First-principles data

At the DFT-r2SCAN level, tellurium in No. 152 shows a volume of 36.2 Å³ per atom. In experiments on it, the volume is 33.77 Å³/atom (diffraction).

According to DFT-PBEsol, Pd2B in Pnnm has a lowest optical phonon at the zone centre (negative if imaginary) of 100.8 cm⁻¹.